Calculated properties

Within HSEsol, Eu3Fe5O12 in Ia-3d is found to have a bulk modulus of 171 GPa. Experiment gives it a bulk modulus of 155 GPa (garnet, single crystal, 298 K, from single-crystal stiffnesses). Within revPBE+D3, α-As is found to have a volume of 20.1 Å³ per atom. When it is measured, the volume is 21.33 Å³/atom (78 K, diffraction). Within revPBE, CaCuP2O7 in P21/c is found to have an electronic permittivity of 3.49. Li<sub>2</sub>ZrF<sub>6</sub> in P-31m, trigonal was studied in rev-vdW-DF2, where its calculated least direct gap equals 6.87 eV.